Computed values

Compound, Symmetry, System, expt., Method, Remark, Result
InGaO₃, No. 8, -, InGaO3 (P63/mmc): volume 11.42 Å³/atom (diffraction), PBE, -, volume per atom 13 A^3/atom
GeSiO₄(100) surface, No. 113, film 6.5 angstroms in thickness, -, HSE06@PBE, -, ionization potential 9.9 eV
Cu₂GaAlO₄, No. 164, "Zn dopant on a Cu site (ZnCu), -3% (0001) epitaxial strain, dopant fraction 1/8", -, PBEsol, "doubtful: the moment doesn't fit the electron count, so bands are partly filled on this k-mesh", total spin magnetic moment of the cell 0.722 μ_B; maximum local spin moment 0.142 μ_B
Sn₂Pt₂S₃Se₃Te₂, No. 6, -, -, PBEsol, -, mass density 7.189 g/cm³; nearest-neighbor distance averaged over all atoms 2.510 angstrom; a 5.641 angstrom; b 3.798 angstrom; c lattice constant 13.11 angstrom; angle β between the conventional lattice vectors a and c 90.22 °
BiSeCl, No. 62, -, -, HSE06@PBE, -, computed smallest direct gap 2.326 eV
BaCu, P63/mmc, "(10-10) surface, 3.9 Å film", -, PBE, -, surface energy γ 0.6 J/m^2
Sc₃In₂N₅(010) surface, No. 71, film 6.9 angstroms in thickness, -, PET-OMAD-S (machine-learned potential), -, surface energy γ 1.1 J/m^2
Si₃Ge, No. 115, -, -, r2SCAN, -, volume per atom 21 A^3/atom
Ga₅AlAsSb₅, No. 25, "neutral Ga antisite on the Sb site (GaSb) (site 5 of 5), 24-site supercell, all Δμ = 0 relative to the elemental phases", -, PBEsol, doubtful, E_form 1.0 eV
Rb₂Sn₄Cl₅Br₅, No. 8, -, -, PET-OMat-S (machine-learned potential), -, Hill-averaged shear modulus G_H 3.70 GPa; E_VRH 9.32 GPa; maximum phonon frequency at Γ (simulation cell) 233.4 cm^-1; ν (Hill average) 0.261; longitudinal sound velocity v_l (polycrystalline) 1.749 km s⁻¹; polycrystalline transverse sound velocity 0.994 km s⁻¹
CSi3, P3m1, "(11-20) surface, 10.1 Å film", -, PBEsol, -, surface energy γ 0.6 J/m^2
Ta₂W₃Mo, No. 35, -, -, PET-OMat-S (machine-learned potential), -, volume per atom 17 A^3/atom
Mg₂SnSiN₄, No. 82, -, -, PBEsol, -, softest optical mode frequency at q = 0 (negative if unstable) 225.8 cm^-1
In₃AlP₄, No. 8, -, -, GFN1-xTB (tight binding), -, volume per atom 25 A^3/atom
lonsdaleite (C), -, "(101̄0) facet, d_slab = 4.4 Å, hydrogen termination", bulk C (diamond): smallest direct gap 7.3 eV (E0' transition), PBE0@PBE, -, computed smallest direct gap 4.100 eV
HfZrO4, I41/a, "neutral O vacancy, 24-atom cell, from the pure elements", -, WC, doubtful: it includes the strain energy of another functional's geometry, E_form 6.1 eV
CuAu₇, No. 225, -, -, r2SCAN, -, density of states N(E) averaged over approximately E_F ± 0.4 eV 0.297 states/eV per atom
Ta2Si, I4/mcm, "Hf substituting for Ta, 25% Hf", -, LDA, -, density of states N(E) averaged over approximately E_F ± 0.4 eV 0.570 states/eV per atom
CdSnAsP, Cc, -, -, r2SCAN, -, ΔE_f -0.2 eV per atom
cubic perovskite BaNbO3, Pm-3m, -, -, PBEsol, -, density of states N(E) averaged over approximately E_F ± 0.4 eV 0.255 states/eV per atom
WSeTe, No. 164, "free-standing 2D crystal, 2 ML", -, HSE06@PBE, -, computed smallest direct gap 1.985 eV
CaF2-type NiSi₂(110) surface, -, film 3.8 angstroms in thickness, -, PBEsol, -, density of states N(E) averaged over approximately E_F ± 0.2 eV 0.326 states/eV per atom
AlNO4, P21, -, -, LDA, -, computed smallest direct gap 5.507 eV
Rb₃CuO₂, No. 14, "Cs dopant on a Rb site (CsRb) (site 2 of 3), 1 out of 12", -, PBE, doubtful: it includes the strain energy of another functional's geometry, substitution energy E_sub 0.1 eV
SnGeS₄, No. 156, "neutral Sn vacancy (VSn), 24 atoms per supercell", -, r²SCAN+D3(BJ), -, mean outward relaxation of the nearest neighbours around the defect -0.245 angstrom; largest host-atom relaxation distance 1.184 angstrom
wurtzite GaAs, P63mc, "Pb substituting for Ga, 1 in 24", -, PBE, doubtful: it includes the strain energy of another functional's geometry, substitution energy E_sub 1.4 eV
SrLaI4, C2/c, "(001) surface, 6.2 Å film", -, PBE, -, surface energy γ 0.2 J/m^2
MoReSe₄, -, free-standing 2D crystal, -, PBEsol, -, density of states N(E) averaged over approximately E_F ± 0.4 eV 0.367 states/eV per atom
Sn₃SiGe₄, No. 8, "neutral Sn antisite on the Si site (SnSi), 32-site supercell, all Δμ = 0 relative to the elemental phases", -, r²SCAN+rVV10, doubtful: it includes the strain energy of another functional's geometry, E_form 0.0 eV
ThAl₂, No. 227, "Ni dopant on an Al site (NiAl), 1 out of 16", -, PBEsol, -, substitution energy E_sub 0.0 eV
LaRhGe₃, No. 107, "Sn dopant on a Ge site (SnGe) (4-fold site), 1 out of 15", -, PBEsol, -, substitution energy E_sub 0.3 eV
OsCrSb3As, Pm, -, -, PBEsol, -, a 5.841 angstrom; b 3.126 angstrom; c lattice constant 6.629 angstrom; mass density 9.363 g/cm³; nearest-neighbor distance averaged over all atoms 2.564 angstrom; Cr–neighbour distance averaged over the 6 closest atoms 2.614 angstrom